1. Ba2SrTi3O9 (Cm, No. 8), +1% biaxial strain in the (001) plane: PBE+U electron band mass 0.70 mₑ
2. BiSbSeTe2, sheet, +1.5% uniaxial strain along a shortest lattice vector: DFT-PBE ionisation energy 5.17 eV
3. ordered Sn0.5Si0.5O2 (P21, No. 4): DFT-PBE volume 18.5 Å³/atom
4. ordered SnZr0.5Ti0.5O3 (P4mm, No. 99): DFT (LDA) calculated density 6.061 g cm⁻³, mean NN distance 2.017 Å, unit-cell edge length a 3.905 Å, cell length c 8.490 Å, average nearest-neighbor distance at the 4-coordinate Sn site 2.376 Å
5. As2S3, sheet: PBEsol+D3 ionisation energy 5.52 eV
6. Cu2OSe (P-4m2, No. 115), +6.75% shear strain between [100] and [001]: DFT-PBE mean NN distance 2.097 Å, shortest Se–neighbor distance in the first coordination shell 2.394 Å, first-shell Se bond distance (max.) 2.428 Å
7. ordered PbS0.5Te0.5 (R-3m, No. 166), +1% biaxial strain in the (11-20) plane: DFT-PBEsol unit-cell edge length a 4.384 Å, cell length c 21.53 Å, calculated density 8.051 g cm⁻³, mean NN distance 3.033 Å, shortest Te–neighbor distance in the first coordination shell 3.199 Å, first-shell Te bond distance (max.) 3.215 Å
8. Zn2ZrSiO6 (R3): MACE-MPA-0 (machine-learned potential) stiffness matrix element C44 89.71 GPa
9. Pd3Ni3Mn2N2 (P4mm, No. 99), -0.8% uniaxial strain along [001]: DFT-PBE DOS near EF (about ±0.2 eV) 0.658 states/eV per atom, spin polarisation of the electronic states near the Fermi level -44.01 %, max. atomic spin moment ms 4.167 μB, strain energy 0.533 meV atom⁻¹, stress along the uniaxial loading direction (positive for tension) -1.449 GPa
10. ordered Ge0.5Si0.5C (P3m1, No. 156), +2% biaxial strain in the (0001) plane: DFT-PBEsol volume 11.5 Å³/atom
11. lithium aluminium oxide (P41212, No. 92), +1% biaxial strain in the (001) plane: DFT-PBEsol unit-cell edge length a 5.225 Å, cell length c 6.215 Å, calculated density 2.581 g cm⁻³, mean NN distance 1.810 Å, shortest Al–neighbor distance in the first coordination shell 1.765 Å, first-shell Al bond distance (max.) 1.779 Å [measured: unstrained LiAlO2 (γ, P41212): a = 5.169, c = 6.268 Å, density 2.55 g/cm³]
12. SnSSe, isolated sheet: DFT-PBE (remark: doubtful) ionisation energy 6.40 eV
13. Na2PtO3 (Fddd, No. 70), -3% biaxial strain in the (001) plane: WC (remark: doubtful) electron band mass 1.80 mₑ
14. Fe3CoTe4 (P-4m2), -1.5% biaxial strain in the (001) plane: rev-vdW-DF2 DOS near EF (about ±0.2 eV) 0.866 states/eV per atom, spin polarisation of the electronic states near the Fermi level -2.00 %, max. atomic spin moment ms 1.971 μB, strain energy 3.652 meV atom⁻¹, average in-plane stress (σxx + σyy)/2 (tensile > 0) -1.783 GPa
15. EuNb2O6 (P4/mmm): DFT-PBEsol unit-cell edge length a 3.918 Å, cell length c 7.924 Å, calculated density 5.922 g cm⁻³, mean NN distance 2.038 Å, shortest Nb–neighbor distance in the first coordination shell 1.910 Å, first-shell Nb bond distance (max.) 2.052 Å
16. ordered Ga0.125Al0.875As (C2/m, No. 12), -0.75% uniaxial strain along [100]: GFN1-xTB (tight binding) (remark: doubtful: it relaxed to a cell whose proportions differ from the given one's by over 8%) volume 17.0 Å³/atom
17. InGaNSb (P3m1), -0.5% biaxial strain in the (0001) plane: DFT (LDA) (remark: doubtful) mean Fermi velocity ⟨vF⟩ 4.448 10⁵ m/s
18. cubic barium zirconium oxide: DFT-PBE (remark: without LO-TO splitting) maximum zone-center phonon frequency (no LO-TO splitting) 476 cm⁻¹ [measured: highest zone-centre phonon 516 cm⁻¹ (cubic perovskite, single crystal, infrared reflectivity with Kramers-Kronig analysis)]
19. TiSnSi2O8 (Immm, No. 71): SevenNet-0 (machine-learned potential) E_form -2.41 eV per atom
20. Ge2PBr, isolated sheet, -1.2% biaxial strain in its plane: DFT-r2SCAN calculated VBM–CBM gap 1.38 eV
21. YLuAl2O6 (P-3m1, No. 164): DFT-PBE unit-cell edge length a 3.440 Å, cell length c 11.52 Å, calculated density 5.820 g cm⁻³, mean NN distance 1.944 Å, shortest Y–neighbor distance in the first coordination shell 2.255 Å, first-shell Y bond distance (max.) 2.255 Å
22. ZrMn6Al3As3 (P-6m2, No. 187), +4.5% biaxial strain in the (0001) plane: DFT-PBEsol DOS near EF (about ±0.4 eV) 0.578 states/eV per atom, spin polarisation of the electronic states near the Fermi level -6.44 %, max. atomic spin moment ms 2.113 μB, strain energy 56.44 meV atom⁻¹, average in-plane stress (σxx + σyy)/2 (tensile > 0) 13.39 GPa
23. wurtzite MgO (P63mc): HSE03 calculated Eg^dir 4.825 eV [measured: MgO (Fm-3m): band gap 8.0 eV (probably optical gap)]
24. α-lithium metagallate, +2.4% uniaxial strain along [11-20], other dimensions held: DFT-r2SCAN electron band mass 0.41 mₑ